Simulation summary

Compound; Space group; Case; Theory; Remark; Highest Γ-point phonon frequency [1/cm]; lab value
CdGa4Bi4Te; R3m, no. 160; ε_biax = -1.5% in the (11-20) plane; r2SCAN meta-GGA; without LO-TO splitting; 199; -
SrRuRhSi2; I-4m2, no. 119; -; PET-OMat-S (machine-learned potential); without LO-TO splitting; 369; -
Ca2NiPt3; R-3m, no. 166; -; PET-OMat-S (machine-learned potential); without LO-TO splitting; 239; -
zinc silicate phase III; -; ε_biax = -1% in the (010) plane; r2SCAN meta-GGA; without LO-TO splitting; 1029; -
LiCaRuGa3; R3m; -0.75% biaxial strain in the (0001) plane; PET-OMAD-S (machine-learned potential); without LO-TO splitting; 344; -
Pd2AuIn4; C2/m, no. 12; -; GGA-PBEsol; "doubtful: the k-mesh, or the interpolation on it, may be too coarse; without LO-TO splitting"; 168; -
monoclinic aluminium niobate; -; -; GGA-PBEsol; without LO-TO splitting; 921; -
RbPtF6; R-3m, no. 166; -; SevenNet-l3i5 (machine-learned potential); without LO-TO splitting; 553; RbPtF6 (R-3): highest zone-centre phonon 639 cm⁻¹ (powder, 295 K, Raman)